Simulation summary

- GaAl3N4 (space group R-3m, No. 166), under biaxial strain of -1% in the (0001) plane: r2SCAN volume 8 Å³ per atom
- Sc2InAlN4 (space group P2/m, No. 10): PET-OMAD-S (machine-learned potential) bulk modulus 207 GPa
- BaMgO2 (space group Pnma, No. 62): rigid-ion Morse (force field) lowest optical phonon at the zone centre (negative if imaginary) 33.40 cm⁻¹
- SrYAgTe3 (space group Cmcm, No. 63): PET-OMAD-S+D3(BJ) (machine-learned potential) shear modulus (Hill average) 20.88 GPa, Young's modulus (Hill average) 54.31 GPa, Poisson's ratio (Hill average) 0.301, longitudinal speed of sound in a polycrystal 3.323 km/s, transverse speed of sound in a polycrystal 1.774 km/s, elastic Debye temperature 194.7 K
- YInSe2 (space group R-3m, No. 166): HSE06 computed band gap 1.3 eV
- Hf5ZrC2 (space group C2/m): r2SCAN density of states within about 0.4 eV of the Fermi level 0.741 states/eV per atom, highest zone-centre vibration of the computed cell 592.8 cm⁻¹, energy of mixing from Zr3C and Hf3C in the Immm structure 8.543 meV/atom
- VWAuPt (space group Pmmm, No. 47): rev-vdW-DF2 computed band gap 0.0 eV
- BaB2ZrO6 (space group R-3, No. 148): PBEsol volume 13 Å³ per atom [experiment: BaB2ZrO6 (R3c): volume = 13.07 Å³/atom (diffraction)]
- SrPdSb (space group P-6m2): r²SCAN-L computed band gap 0.0 eV
- La2AgSi (space group Pmmm, No. 47): r²SCAN+SOC formation energy -0.5 eV per atom
- CaFe2Si2 (space group I4/mmm, No. 139), uniaxial strain ε = +1% along [100]: SCAN+rVV10 density of states within about 0.2 eV of the Fermi level 0.410 states/eV per atom, spin polarisation near the Fermi level 49.10 %, largest spin moment on one atom 2.154 μB, energy relative to the unstrained cell 1.226 meV/atom, uniaxial stress, positive in tension 1.068 GPa
- Li2Ga2S2TeSe (space group C2, No. 5): r²SCAN-L mean electron effective mass 0.35 electron masses
- Ti3W5 (space group C2): PBEsol computed band gap 0.0 eV
- O3-LiMoO2: HSE12s volume 9 Å³ per atom
- Cd4HgZnTe6 (space group P3m1): LDA volume 32 Å³ per atom
- ScRhTe (space group F-43m, No. 216): PBEsol computed band gap 0.5 eV
- TiIrCo2 (space group P4/mmm, No. 123): r²SCAN+SOC density of states within about 0.2 eV of the Fermi level 0.924 states/eV per atom
- SrPd2Pt2Ag (space group Imm2, No. 44): WC density of states within about 0.2 eV of the Fermi level 0.612 states/eV per atom
- Ti6HfAl (space group P-6m2): r2SCAN (remark: without LO-TO splitting) highest zone-center phonon frequency 284 cm⁻¹
- MgCaGe2P4 (space group I-4, No. 82): r2SCAN hole mass (harmonic mean over directions) 0.399 m_e
- In2AlAs2Sb (space group P3m1), on the lattice of In2AlP2Sb: r²SCAN+SOC computed band gap 0.0 eV
- zinc telluride (ZnTe) (space group P42/mnm, No. 136): PBEsol volume 29 Å³ per atom [experiment: ZnTe (F-43m): volume = 28.22 Å³/atom (diffraction)]
- TiIrSi (space group Pnma): mBEEF density of states within about 0.4 eV of the Fermi level 0.608 states/eV per atom
- BTeF (space group Amm2): mBEEF mean electron effective mass 0.61 electron masses